Computed values

We ran N12 on IrY3 (space group Cmcm) (in the unit cell of Y3Ni) (remark: doubtful: the average over energy may be far from the value at the Fermi level itself, and can even change the other way) and found that its average DOS within approximately ±0.2 eV of the Fermi level is 1.350 states/eV per atom.
When Co6AgCu (space group C2/m) is calculated with PBEsol, the average DOS within approximately ±0.2 eV of the Fermi level is 1.223 states/eV per atom, the spin polarization around the Fermi energy is -75.04 % and the highest spin moment of any atom is 1.718 μB.
We ran PBEsol on IrV7 (space group Im-3m) and found that its average DOS within approximately ±0.2 eV of the Fermi level is 1.164 states/eV per atom, its Hill shear modulus is 55.98 GPa, its isotropic Young's modulus in the Voigt–Reuss–Hill (VRH) scheme is 155.3 GPa, its elastic stiffness constant C11 is 357.8 GPa, its elastic stiffness constant C12 is 165.5 GPa and its elastic stiffness constant C44 is 38.35 GPa.
When Ge2C3 (space group Imma) is calculated with GFN1-xTB (tight binding), the average DOS within approximately ±0.2 eV of the Fermi level is 0.220 states/eV per atom.
When TiZrSe4 (space group P2/m) ((001)-plane biaxial strain: -3%, cell clamped out of plane) is calculated with rVV10, the average DOS within approximately ±0.2 eV of the Fermi level is 0.233 states/eV per atom, the ΔE vs. the undeformed cell is 13.57 meV per atom and the average in-plane stress (tensile positive) is -3.292 GPa.
When VRh3 (space group Pm-3m) (+1.6% biaxial strain in the (001) plane, other dimensions held) is calculated with HSE06 (remark: doubtful: the average over energy may be far from the value at the Fermi level itself, and can even change the other way), the average DOS within approximately ±0.2 eV of the Fermi level is 0.374 states/eV per atom.
We ran AM05 on CaYSe2 (space group R-3m) and found that its average DOS within approximately ±0.2 eV of the Fermi level is 0.355 states/eV per atom and its mean Fermi speed is 6.460 10⁵ m/s.
When CuPdCo4 (space group P-6) (+0.8% uniaxial deformation along [11-20]) is calculated with PBEsol, the average DOS within approximately ±0.2 eV of the Fermi level is 0.920 states/eV per atom, the spin polarization around the Fermi energy is -68.76 %, the highest spin moment of any atom is 1.771 μB, the ΔE vs. the undeformed cell is 0.496 meV per atom and the uniaxial stress σ (positive in tension) is 1.746 GPa.
We ran PBEsol on Fe5Mn2Ti (space group I4/mmm) (P = 10 GPa) (remark: doubtful) and found that its average DOS within approximately ±0.2 eV of the Fermi level is 1.098 states/eV per atom, its spin polarization around the Fermi energy is -21.36 %, its highest spin moment of any atom is 1.144 μB, its magnetocrystalline anisotropy per atom (positive favours an easy axis over an easy plane) is 0.052 meV per atom, its Ku is 0.796 MJ/m³ and its local orbital moment on the most magnetic species is 0.035 μB.
We ran TM on TiNi4Al5 (space group P4/mmm) (+1% biaxial strain in the (001) plane) and found that its average DOS within approximately ±0.2 eV of the Fermi level is 0.500 states/eV per atom.
When AuCu (space group Pm-3m) (+1.2% biaxial strain in the (001) plane) is calculated with LDA, the average DOS within approximately ±0.2 eV of the Fermi level is 0.307 states/eV per atom and the mean Fermi speed is 10.69 10⁵ m/s.
When IrMoNb2 (space group P4/mmm) is calculated with PBEsol, the average DOS within approximately ±0.2 eV of the Fermi level is 0.732 states/eV per atom and the mean Fermi speed is 4.120 10⁵ m/s.
When Mn3N2 (space group I4/mmm) is calculated with OFR2 (remark: not the ground state), the average DOS within approximately ±0.2 eV of the Fermi level is 0.649 states/eV per atom, the spin polarization around the Fermi energy is -43.30 % and the highest spin moment of any atom is 2.848 μB. Measurements on Mn3N2 (I4/mmm) find an ordered moment of 3.4 μB (for Mn, 11 K, neutron powder diffraction).
When SrPbCo4C4 (space group I422) is calculated with HSE06, the average DOS within approximately ±0.2 eV of the Fermi level is 0.284 states/eV per atom.
When RuCoAg2Al6 (space group P3m1) is calculated with r²SCAN, the average DOS within approximately ±0.2 eV of the Fermi level is 0.327 states/eV per atom, the Hill shear modulus is 71.15 GPa, the isotropic Young's modulus in the Voigt–Reuss–Hill (VRH) scheme is 180.0 GPa, the elastic stiffness constant C11 is 220.2 GPa, the elastic stiffness constant C12 is 86.13 GPa and the elastic stiffness constant C13 is 71.27 GPa.
When hcp aluminum (space group P63/mmc) ([0001], [11-20] shear strain component = +1.8%) is calculated with HSEsol, the average DOS within approximately ±0.2 eV of the Fermi level is 0.357 states/eV per atom and the mean Fermi speed is 16.60 10⁵ m/s.
We ran PBEsol on In3KRb2Sb2 (space group R-3m) and found that its average DOS within approximately ±0.2 eV of the Fermi level is 0.768 states/eV per atom.
We ran LAK on MgIn7 (space group Fm-3m) (remark: doubtful) and found that its average DOS within approximately ±0.2 eV of the Fermi level is 0.303 states/eV per atom.
When Nb4TaN5 (space group R-3m) (P = 1.5 GPa) is calculated with r²SCAN, the average DOS within approximately ±0.2 eV of the Fermi level is 0.453 states/eV per atom.
We ran HSE06 on LaMg4Sr3 (space group P4/mmm) and found that its average DOS within approximately ±0.2 eV of the Fermi level is 0.704 states/eV per atom.
When Cu3AgMo2Nb2 (space group P4mm) (under biaxial strain of -0.8% in the (001) plane) is calculated with AM05, the average DOS within approximately ±0.2 eV of the Fermi level is 0.817 states/eV per atom.
When NiCo2W (space group P4/mmm) is calculated with BEEF-vdW (remark: doubtful: the average over energy may be far from the value at the Fermi level itself, and can even change the other way), the average DOS within approximately ±0.2 eV of the Fermi level is 0.584 states/eV per atom.
When MoRu5 (space group Cmmm) (+2% biaxial strain in the (001) plane, other dimensions held) is calculated with PBEsol, the average DOS within approximately ±0.2 eV of the Fermi level is 1.142 states/eV per atom, the ΔE vs. the undeformed cell is 21.91 meV per atom and the average in-plane stress (tensile positive) is 13.05 GPa.
When Mo5W4Nb (space group P4/mmm) (+1% uniaxial deformation along [001]) is calculated with r²SCAN (remark: doubtful), the average DOS within approximately ±0.2 eV of the Fermi level is 0.579 states/eV per atom.
We ran PBEsol on Sn2La2ZnMg (space group Immm) and found that its average DOS within approximately ±0.2 eV of the Fermi level is 0.517 states/eV per atom, its Hill shear modulus is 34.11 GPa, its isotropic Young's modulus in the Voigt–Reuss–Hill (VRH) scheme is 85.45 GPa, its ν (Hill average) is 0.253, its vL (polycrystal) is 4.042 km s⁻¹ and its polycrystalline transverse sound velocity is 2.326 km s⁻¹.
When Cu4PdSr (space group P-6m2) (under biaxial strain of -0.75% in the (0001) plane) is calculated with N12 (remark: doubtful: the k-mesh, or the interpolation on it, may be too coarse), the average DOS within approximately ±0.2 eV of the Fermi level is 0.287 states/eV per atom.
When Nb2PdTe6 (space group C2/m) (-1.5% uniaxial deformation along [010]) is calculated with HSE06, the average DOS within approximately ±0.2 eV of the Fermi level is 0.196 states/eV per atom.
We ran LDA on Au5CaSi2 (space group Immm) (uniaxial [010] strain of +1%, laterally clamped) and found that its average DOS within approximately ±0.2 eV of the Fermi level is 0.316 states/eV per atom.
We ran r²SCAN on Sc5Sb4O (space group Immm) and found that its average DOS within approximately ±0.2 eV of the Fermi level is 0.335 states/eV per atom.
When PtBaGe2 (space group R-3m) (in the unit cell of BaNiGe2) is calculated with PBEsol, the average DOS within approximately ±0.2 eV of the Fermi level is 0.416 states/eV per atom and the mean Fermi speed is 6.257 10⁵ m/s.
We ran HSE06 on VZrHf2N4 (space group Pmmm) (P = 6 GPa) and found that its average DOS within approximately ±0.2 eV of the Fermi level is 0.187 states/eV per atom, its spin polarization around the Fermi energy is -17.43 % and its highest spin moment of any atom is 2.058 μB.
We ran LDA on Pt7Cu (space group Fm-3m) (+2% uniaxial strain along [111], other dimensions held) and found that its average DOS within approximately ±0.2 eV of the Fermi level is 1.270 states/eV per atom.